Calculated properties

When TiCr₂Ga₅ (I4/mmm) is calculated with PET-OMat-S (machine-learned potential) (remark: not the ground state), the Hill shear modulus is 52.64 GPa, the Young's modulus (Voigt–Reuss–Hill average) is 125.8 GPa, the elastic constant C11 is 116.0 GPa, the elastic constant C12 is 19.88 GPa, the elastic constant C13 is 53.65 GPa and the elastic constant C33 is 156.6 GPa.
We ran PET-OMat-S (machine-learned potential) on Li₂GaAlO₄ (Pmn2₁) and found that its B0 is 94 GPa.
We ran PBEsol on NaCu2VS4 (P-42m) and found that its ΔHf is -0.8 eV per atom.
We ran evGW0@r2SCAN on Ba₂TeSe (P4/mmm) and found that its calculated direct gap Eg,dir is 2.172 eV.
When ScRh₄Ga₃ (Pmmm) is calculated with r2SCAN, the N(E) within ~0.2 eV of EF is 0.300 states/eV per atom.
We ran HSE06 on NbV2CrN4 (Cmmm) and found that its largest atomic spin magnetic moment is 2.785 μB.
We ran LDA on FePt3 (I4/mmm) (+0.75% biaxial strain in the (001) plane) and found that its magnetic moment per atom is 0.9 Bohr magnetons per atom. When unstrained FePt3 (disordered, Fm-3m) is measured, the saturation moment per atom is 1 μB (disordered by plastic deformation, 24.9 at.% Fe).
When NaAu₃HfTe₄ (P4̄3m) is calculated with HSE06, the calculated direct gap Eg,dir is 1.658 eV and the reciprocal of the direction-averaged inverse hole effective mass is 0.343 m_0.
We ran WC on AuNiSn (P6̄2m) and found that its calculated VBM–CBM gap is 0.0 eV.
We ran r2SCAN on TlInSe (C2/m) and found that its ΔHf is -0.4 eV per atom.
When CrVZrN₃ (P3m1) is calculated with PET-OMat-S (machine-learned potential), the Hill shear modulus is 119.6 GPa, the Young's modulus (Voigt–Reuss–Hill average) is 304.9 GPa, the elastic constant C11 is 384.3 GPa, the elastic constant C12 is 119.7 GPa, the elastic constant C13 is 172.9 GPa and the elastic constant C33 is 325.5 GPa.
We ran LDA on BNH₅Cl (Cmc2₁) and found that its atomic volume is 9 A^3/atom. In experiments on it, the volume is 10.29 Å³/atom (150 K, diffraction).
When Tl₄MnSnF₁₂ (R3̄m) (under biaxial strain of -1% in the (0001) plane) is calculated with PBEsol, the atomic volume is 17 A^3/atom.
We ran AM05 on rutile-type tungsten(IV) oxide and found that its atomic volume is 11 A^3/atom. Measurements on WO2 (P21/c) find a volume of 11.09 Å³/atom (diffraction).
We ran PBEsol on In₅Ga₂PSb₆ (R3m) (under biaxial strain of +2% in the (0001) plane) and found that its strain energy per atom is 7.127 meV/atom and its mean in-plane stress (negative in compression) is 1.786 GPa.
We ran PBEsol on La₂AsTe (P6₃/mmc) and found that its atomic volume is 31 A^3/atom.